First-principles data

Formula & Space group & Case & observed & Theory & Remark & Result \\
\hline
Cu2STe & P4mm & isolated sheet, 4 ML & - & r2SCAN+D3(BJ) & - & mean distance to the closest neighbouring atom 2.358 Å; z_max − z_min of the atomic positions 20.01 Å; average interlayer distance d 5.611 Å \\
HfTeSe4 & - & Y atom occupying a Hf lattice site in a sheet, 16.7% Y doping & - & r²SCAN & doubtful & WF 6.09 eV \\
FrLiHgSe2 & I-4m2 & (100) face, 6.6 Å slab & - & TASK & - & E_vac − E_CBM 2.83 eV \\
monoclinic gadolinium orthoniobate & - & - & optical gap 4.93 eV (from a fit that allows for excitons, at an unstated temperature, by diffuse reflectance, on a powder) & HSE & - & calculated largest eigenvalue gap in the neighborhood of the Fermi level 5.181 eV; calculated E_LUMO − E_HOMO 5.181 eV; largest on-site spin moment 6.946 Bohr magnetons \\
Y3PdIn2Al3 & P-62m & (10-10) surface, 12.3 Å film & - & r²SCAN & - & mean distance to the closest neighbouring atom 2.807 Å; geometric slab thickness excluding atomic radii 10.93 Å; shortest interatomic distance 2.678 Å \\
Ga5AlN4As2 & Cm & neutral Ga-site vacancy (site 5 of 5), 36-atom host supercell, chemical potentials taken from the elemental phases & - & optB88-vdW & doubtful: it includes the strain energy of another functional's geometry & E_f 3.14 eV \\
Cu3Sn2Bi & P63/mmc & (10-10) face, 3.6 Å slab & - & r²SCAN & doubtful: the k-mesh, or the interpolation on it, may be too coarse & WF 4.40 eV \\
Cu2CdSiSe4 & Pmn21 & Nb substituting for Cd, 1 in 4 & - & r²SCAN & - & substitution energy 2.00 eV \\
PdCr2Te4 & I41/amd & neutral Cr-site vacancy, 28-atom host supercell, chemical potentials taken from the elemental phases & - & PET-OMat-S (machine-learned potential) & - & E_f 1.49 eV \\
PdAl2 & Fm-3m & Pt atom occupying a Pd lattice site, 12.5% Pt doping & - & GGA-PBEsol & - & electronic DOS in a window of about ±0.4 eV centered on the Fermi energy 0.393 states/eV per atom \\
Au4Zn3In & Pmma & Al substituting for In, 1 in 4 & - & HSE & - & substitution energy -0.53 eV \\
Cd4ZnS5 & R3m & (11-20) face, 6.1 Å slab & - & DFT-LDA & - & calculated minimum direct band gap 1.933 eV \\
Mo2S3Se & P1 & - & - & HSE06+D3 & - & crystal density 5.563 g/cm^3; mean distance to the closest neighbouring atom 2.399 Å; Se–neighbour distance averaged over the 3 closest atoms 2.503 Å \\
layered perovskite dipotassium nickel tetrafluoride & - & (001) face, 6.5 Å slab & - & GGA-PBEsol & not the ground state & net magnetization 0.29 μB/atom \\
dilithium tungstate-IV & C2/c & - & volume 10.36 Å³/atom (diffraction) & HSE & - & cell volume per atom 10.4 Å^3/atom \\
ScRh2Si2 & I4/mmm & (100) surface, 7.9 Å film & - & HSE & - & WF 4.42 eV \\
PbCd3Se2Te2 & Cm & Sb atom occupying a Se lattice site (4-fold site), 1-in-8 replacement & - & HSE & doubtful: a missing or small moment may come from starting with too little spin, or none & calculated largest eigenvalue gap in the neighborhood of the Fermi level 0.697 eV; calculated E_LUMO − E_HOMO 0.000 eV; net magnetic moment of the simulation cell (spin only) 0.000 Bohr magnetons; largest on-site spin moment 0.000 Bohr magnetons \\
Sr2RhPtN & P4/mmm & P atom occupying a N lattice site, 1-in-6 replacement & - & vdW-DF & doubtful: it includes the strain energy of another functional's geometry & substitution energy 1.37 eV \\
Sc3In3AlN7 & R3m & Y atom occupying a Sc lattice site (site 1 of 3), 1-in-9 replacement & - & r2SCAN+SOC & - & substitution energy 0.84 eV \\
ScAu8Ga2 & C2/m & (001) surface, 13.0 Å film & - & HISS & doubtful: it includes the strain energy of another functional's geometry & surface energy 0.87 J m⁻² \\
Ba2NH (barium hydride nitride) & R3m & neutral Ba-site vacancy (site 1 of 2), 28-atom host supercell, chemical potentials taken from the elemental phases & - & HSE & doubtful: it includes the strain energy of another functional's geometry & E_f 3.67 eV \\
Rb2SiH5F & I4mm & - & - & GGA-PBEsol & - & stiffness matrix element C13 11.74 GPa; stiffness matrix element C33 27.60 GPa; stiffness matrix element C44 9.56 GPa; Poisson's ratio νH in the Hill approximation 0.278; longitudinal sound velocity vl (polycrystalline) 3.397 km s⁻¹; aggregate shear-wave velocity VS 1.884 km s⁻¹ \\
Co2AgSn4 & R-3m & (10-11) face, 3.6 Å slab & - & GGA-PBEsol & - & WF 4.28 eV \\
InGa7P6Sb2 & Pm & Te substituting for Sb (next to 3 Ga and 1 In), 1 in 4 & - & r²SCAN & doubtful & substitution energy 0.41 eV \\